First-principles data

[r2SCAN] triclinic Ni3Co3FeHf2 (P1, no. 1): crystal density = 11.06 g/cc, mean NN distance = 2.434 angstrom, cell parameter a = 4.670 angstrom, lattice constant b = 4.711 angstrom, c-axis length = 6.225 angstrom, average distance from Co to its 8 nearest neighbors = 2.513 angstrom
[TM] wolframite-type ScNbO4 (P2/c), Ba substituting for Sc, 1 in 4: total spin moment ms of the cell = 1 Bohr magnetons, maximum local spin moment = 0.396 Bohr magnetons
[r2SCAN] (1 0 0) tetragonal MoNb4Ta4 surface (I4/mmm, no. 139), film thickness 9.8 Å: surface energy γ = 2.7 J/m2
[HSE06] monoclinic AuKCl4 (P2_1/c, no. 14), Ge incorporated on the Au sublattice (site 1 of 2), on 1 of 4 sublattice sites: theoretical largest spacing between adjacent energy levels near the Fermi level = 2.005 eV, theoretical energy separation between the highest filled and lowest empty states = 1.657 eV, total spin moment ms of the cell = 1 Bohr magnetons, maximum local spin moment = 0.461 Bohr magnetons
[DD-RSH-CAM] monoclinic VNaO2F2 (P2_1, no. 4), Li incorporated on the Na sublattice, on 1 of 4 sublattice sites: theoretical largest spacing between adjacent energy levels near the Fermi level = 6.100 eV, theoretical energy separation between the highest filled and lowest empty states = 6.100 eV
[r2SCAN] orthorhombic BaSi2, Au incorporated on the Si sublattice (site 1 of 3), on 1 of 32 sublattice sites: substitution energy = 0.8 eV
[HSE06] HfTi4NbN6 (P3m1): DOS near EF (about ±0.4 eV) = 0.323 states/eV per atom
[HSE06] tetragonal AgAuPdY (I-4m2, no. 119), neutral Y antisite on the Ag site, pure-element reservoirs, 32-atom supercell (remark: doubtful: it includes the strain energy of another functional's geometry): formation energy = 0.7 eV
[r2SCAN] Ba2Mg3Ag (R-3m), neutral Mg vacancy, 24-atom cell, from the pure elements: formation energy = 0.7 eV
[HSE06] triclinic In6AsSb5 (P1, no. 1), Ga incorporated on the In sublattice (site 3 of 6), on 1 of 18 sublattice sites (remark: doubtful: it includes the strain energy of another functional's geometry): substitution energy = -0.1 eV
[HSE06] HfZrGe2 (Pmc21): DOS near EF (about ±0.4 eV) = 0.228 states/eV per atom
[HSEsol] tetragonal AuBa2 (I4/mmm, no. 139), Ca incorporated on the Ba sublattice, on 1 of 18 sublattice sites: DOS near EF (about ±0.4 eV) = 0.748 states/eV per atom
[r2SCAN] orthorhombic Pd3HfSc2Ge3 (Amm2, no. 38), neutral vacant Ge site (next to 2 Hf, 3 Pd and 4 Sc), pure-element reservoirs, 36-atom supercell: formation energy = 3.0 eV
[HSE06] rhombohedral SrB2PbO6 (R-3, no. 148) (remark: doubtful): theoretical largest spacing between adjacent energy levels near the Fermi level = 3.588 eV
[OFR2] orthorhombic AlNb4C2 (Cmcm, no. 63), Sn incorporated on the Al sublattice, on 1 of 4 sublattice sites: DOS near EF (about ±0.4 eV) = 0.448 states/eV per atom
[TASK] (1 1 0) rock-salt PbPo surface, film thickness 11.6 Å: valence band maximum below the vacuum level = 4.4 eV
[TM] (0 0 1) α-FeSi2 surface, film thickness 5.1 Å: DOS near EF (about ±0.2 eV) = 0.501 states/eV per atom
[optPBE-vdW] tetragonal Ni3CoY2Si3Ge (P-4m2, no. 115): DOS near EF (about ±0.4 eV) = 0.541 states/eV per atom, spin polarisation of the electronic states near the Fermi level = -0.60 %, maximum local spin moment = 0.555 Bohr magnetons
[HISS+SOC] (0 1 0) orthorhombic CdCa2Sb2 surface (Pnma, no. 62), film thickness 4.6 Å: electron affinity = 3.1 eV
[AM05] H6AsNO4 (I-42d), Sn substituting for As, 1 in 4 (remark: doubtful: the cell's symmetry or starting geometry may have kept it from a lower structure): maximum local spin moment = 0.231 Bohr magnetons
[HSE06] orthorhombic perovskite GaLaO3, Nb incorporated on the La sublattice, on 1 of 8 sublattice sites: theoretical largest spacing between adjacent energy levels near the Fermi level = 3.012 eV, theoretical energy separation between the highest filled and lowest empty states = 1.963 eV, total spin moment ms of the cell = 2 Bohr magnetons, maximum local spin moment = 1.544 Bohr magnetons; vs experimental value: undoped GaLaO3 (Pnma): band gap = 4.4 eV
[PET-MAD-S 1.6 (machine-learned potential)] tetragonal Al4In3AuBa2 (P-4m2, no. 115), neutral N at an interstitial site, pure-element reservoirs, 30-atom supercell: formation energy = -0.6 eV
[r2SCAN] NaTaN2 (I-42d): effective mass of electrons = 0.68 m₀
[SCAN] tetragonal Au2Nb3 (I4/mmm, no. 139), As incorporated on the Au sublattice, on 1 of 10 sublattice sites: DOS near EF (about ±0.4 eV) = 0.570 states/eV per atom
[HSEsol] (0 1 0) monoclinic VSrO3 surface (P2_1/m, no. 11), film thickness 7.9 Å: theoretical band gap = 2.9 eV
[PBEsol] tetragonal Rh5MoV4 (P4/mmm, no. 123): DOS near EF (about ±0.4 eV) = 1.001 states/eV per atom
[HSEsol+SOC] (11-20) rhombohedral Pt3Ba surface (R-3m, no. 166), film thickness 4.5 Å (remark: doubtful): theoretical band gap = 0.4 eV
[r2SCAN] orthorhombic Zn3AuSr4 (Pmm2, no. 25): cell parameter a = 4.576 angstrom, lattice constant b = 4.585 angstrom, c-axis length = 11.76 angstrom
[PET-MAD-S 1.6+D3(BJ) (machine-learned potential)] monoclinic In2Te4S (C2/m, no. 12): ΔHf = -0.2 eV/atom
[r2SCAN] (0 0 1) α-PbCl2 surface, film thickness 19.9 Å: electron affinity = 4.1 eV
[HSE06] (1 0 1) tetragonal Co4Mn surface (I4/m, no. 87), film thickness 8.7 Å: WF = 3.9 eV
[PET-OMat-S (machine-learned potential)] (1 0 0) tetragonal Cu4Ni2Ca surface (I4/mmm, no. 139), film thickness 9.3 Å: surface energy γ = 1.4 J/m2